Calculated properties

| Compound | Symmetry | Case | Theory | Remark | Result | experimental value |
|---|---|---|---|---|---|---|
| VFe2Ge | I4/mmm | - | GGA-PBEsol | - | DOS within ~0.2 eV of E<sub>F</sub> 0.769 states/eV per atom; Fermi velocity averaged over the Fermi surface 1.806 10⁵ m/s; spin polarisation of the electronic states near the Fermi level 70.06 %; largest single-site spin moment (m<sub>max</sub>) 0.473 μ_B | - |
| MnBaSb<sub>2</sub>O<sub>8</sub> | C2/m | magnetic configuration: parallel | PBE0-1/3 | - | magnetization M 0.25 μ_B/atom | - |
| Ca2CuF8 | C2/m | +2% biaxial strain in the (010) plane | r2SCAN meta-GGA | - | magnetization M 0.09 μ_B/atom | - |
| Ta<sub>2</sub>Sn<sub>3</sub>Zr<sub>3</sub>N<sub>2</sub> | Fmmm | - | r2SCAN meta-GGA | - | DOS within ~0.2 eV of E<sub>F</sub> 0.498 states/eV per atom | - |
| Mo<sub>5</sub>WTa<sub>2</sub> | I4/mmm | - | optB88-vdW | - | ΔE<sub>f</sub> -0.13 eV atom⁻¹ | - |
| VTaNb<sub>2</sub>Ge<sub>2</sub> | Immm | using the Zr<sub>2</sub>TaVGe<sub>2</sub> cell parameters | r2SCAN meta-GGA | - | DOS within ~0.2 eV of E<sub>F</sub> 0.636 states/eV per atom; VRH shear modulus G 54.32 GPa; E<sub>Hill</sub> 142.6 GPa; polycrystalline Poisson's ratio ν (Hill average) 0.312; longitudinal sound speed in the polycrystalline material 4.755 km/s; aggregate shear-wave velocity V<sub>S</sub> 2.483 km/s | - |
| NbCuO<sub>3</sub> | C2/m | +1.5% uniaxial strain parallel to [001] | r2SCAN meta-GGA | - | cell volume per atom 13.9 Å^3/atom | unstrained NbCuO3 (C2/m): volume = 13.54 Å³/atom (diffraction) |
| Ge<sub>2</sub>Bi<sub>2</sub>Se<sub>5</sub> | - | 2D slab, biaxial in-plane strain ε = +1% | GW (G₀W₀@PBEsol) | doubtful: the cell may not be fully relaxed | calculated smallest valence-to-conduction band gap at the same k-point 1.011 eV | - |
| Nb3W3Mo2 | Cmm2 | - | r2SCAN meta-GGA | - | cell volume per atom 16.5 Å^3/atom | - |
| ZrSeS | P-4m2 | -0.5% uniaxial strain parallel to [100] | r2SCAN meta-GGA | - | cell volume per atom 25.2 Å^3/atom | - |
| MoRu5 | Cmmm | - | PBEsol+DMFT | - | max. long-lived d moment (PM state) 0.129 μ_B; largest instantaneous d-shell magnetic moment 1.767 μ_B; ratio of the quasiparticle effective mass to the band mass 1.201 | - |
| Sn<sub>5</sub>SSe<sub>3</sub>Te | R3m | - | GGA-PBEsol | doubtful: this method may have relaxed the cell to another structure than the given one | calculated energy gap 0.00 eV | - |
| Al<sub>4</sub>Ni<sub>2</sub>IrRu | Pmm2 | biaxial ε<sub>∥</sub> = +2.25%, (001) plane | r2SCAN meta-GGA | - | maximum distance from Ir to its first-shell neighbors 3.049 angstrom; strain component in the direction normal to (001) -1.706 % | - |
| Mg<sub>4</sub>CsSbP<sub>2</sub> | P4/mmm | - | r2SCAN meta-GGA | - | ΔE<sub>f</sub> -0.71 eV atom⁻¹ | - |
| Ir<sub>4</sub>MnSc | F-43m | using the ScMnNi<sub>4</sub> cell parameters | rMS-RPBEl | - | calculated energy gap 0.00 eV | - |
| Al<sub>3</sub>GaSbAs<sub>3</sub> | P3m1 | - | HSE06 hybrid DFT | - | calculated energy gap 0.72 eV | - |
| Pt<sub>3</sub>CuRh | I4mm | - | BEEF-vdW | - | ΔE<sub>f</sub> 0.00 eV atom⁻¹ | - |
| Y6AsP4Bi | C2/m | +1.6% uniaxial strain along [001] | GGA-PBEsol | - | cell volume per atom 23.7 Å^3/atom | - |
| Pt<sub>2</sub>CoMgB | P4/mmm | - | GGA-PBEsol | - | cell volume per atom 13.1 Å^3/atom | - |
| CdLiRb<sub>2</sub>F<sub>6</sub> | Fm-3m | biaxial ε<sub>∥</sub> = +0.5%, (001) plane | optB88-vdW | - | DOS within ~0.2 eV of E<sub>F</sub> 0.871 states/eV per atom; energy relative to the unstrained structure 0.272 meV per atom; avg. in-plane stress (+ = tension) 0.401 GPa | - |
| Ni<sub>9</sub>Fe<sub>2</sub>Ge | P4/mmm | - | r²SCAN+rVV10 | - | DOS within ~0.4 eV of E<sub>F</sub> 0.572 states/eV per atom; spin polarisation of the electronic states near the Fermi level -48.28 %; largest single-site spin moment (m<sub>max</sub>) 3.228 μ_B | - |
| Au2In | C2/m | - | GGA-PBEsol | - | cell volume per atom 18.7 Å^3/atom | - |
| AlAu<sub>6</sub>Y<sub>2</sub> | C2/m | - | MACE-MPA-0 (machine-learned potential) | without LO-TO splitting | highest Γ-point phonon frequency 287 cm⁻¹ | - |
| NbTa2W5 | Pm | - | MACE-MPA-0 (machine-learned potential) | - | VRH shear modulus G 110.0 GPa; E<sub>Hill</sub> 295.1 GPa; polycrystalline Poisson's ratio ν (Hill average) 0.342; longitudinal sound speed in the polycrystalline material 5.186 km/s; aggregate shear-wave velocity V<sub>S</sub> 2.545 km/s; Debye temperature from elastic constants 332.2 K | - |
| Rh<sub>3</sub>Ag<sub>2</sub>Co<sub>2</sub> | Cm | - | HSE06 hybrid DFT | doubtful: the cell isn't fully relaxed | cell volume per atom 14.7 Å^3/atom | - |
| C<sub>4</sub>Cl<sub>4</sub>S<sub>3</sub> | P-1 | - | rVV10 | - | cell volume per atom 20.3 Å^3/atom | volume = 21.18 Å³/atom (180 K, diffraction) |
| C<sub>6</sub>H<sub>8</sub>Cl<sub>2</sub>N<sub>2</sub>Pt | P2/c | - | optB86b-vdW+U | - | calculated smallest valence-to-conduction band gap at the same k-point 1.425 eV | - |
| ZrMnO<sub>3</sub> | R3c | biaxial ε<sub>∥</sub> = +1.5%, (0001) plane | r2SCAN meta-GGA | - | cell volume per atom 12.3 Å^3/atom | - |
| CsGdS2 | R-3m | - | PBEsol+SOC | - | largest single-site spin moment (m<sub>max</sub>) 6.734 μ_B; magnitude of the largest atomic orbital magnetic moment 0.032 μ_B | - |
| CBrN | P4/nmm | - | rVV10 | - | CBM effective mass 0.67 m_0 | - |
| Cu<sub>6</sub>PtNi | P4/nmm | - | SevenNet-0 (machine-learned potential) | - | cell volume per atom 12.2 Å^3/atom | - |
| AlV<sub>3</sub> | P6<sub>3</sub>/mmc | - | r²SCAN+rVV10 | doubtful: the average over energy may be far from the value at the Fermi level itself, and can even change the other way | DOS within ~0.2 eV of E<sub>F</sub> 1.325 states/eV per atom | - |